Simulation summary

PBEsol run on hexagonal Ag3Cu3Sn2 [P-6m2] finished: volume = 16 Å³/atom
PBE run on monoclinic ordered Sn1.5Ge0.5SiN4 [Pm] finished: volume = 14 Å³/atom
Stillinger-Weber (force field) run on cubic ordered ZnSe0.25S0.75 [P-43m] finished: volume = 21 Å³/atom
AM05 run on tetragonal ThBiTe [P4/nmm] finished: volume = 30 Å³/atom
PET-OMat-S (machine-learned potential) run on ilmenite-type MgGeO3 finished: volume = 10 Å³/atom; vs expt.: volume 9.67 Å³/atom (diffraction)
PBEsol run on ScGa2Al3N6 [P3m1] finished: volume = 11 Å³/atom
PBEsol run on delafossite CuAlO2 [R-3m] finished: volume = 10 Å³/atom; vs expt.: volume 10.04 Å³/atom (diffraction)
PBE run on hexagonal ordered Hf0.5Zr0.5N [P-6m2], +3% (11-20) biaxial strain finished: volume = 12 Å³/atom
r2SCAN run on rhombohedral MgInAlO4 [R3m], +1.6% (0001) biaxial strain finished: volume = 11 Å³/atom
PET-OMAD-S (machine-learned potential) run on In4Ga2AsSb5 [P3m1] finished: volume = 31 Å³/atom
PBEsol run on rhombohedral PtMgO2 [R-3m] finished: volume = 11 Å³/atom
PET-OMat-S (machine-learned potential) run on hexagonal Na2Pd3Ni3Ge4 [P6/mmm] finished: volume = 17 Å³/atom